How well do first-principles methods describe KVOF4 (P21/c)?

### Highest zone-center phonon (calculated without LO-TO splitting)
| source | value | notes |
|---|---|---|
| r2SCAN | 1074 cm⁻¹ | calculated |
| expt. | 1019 cm⁻¹ | Raman |

### Volume
| source | value | notes |
|---|---|---|
| r2SCAN | 14.38 Å³/atom | calculated |
| r2SCAN+rVV10 | 13.77 Å³/atom | calculated |
| expt. | 14.67 Å³/atom | diffraction |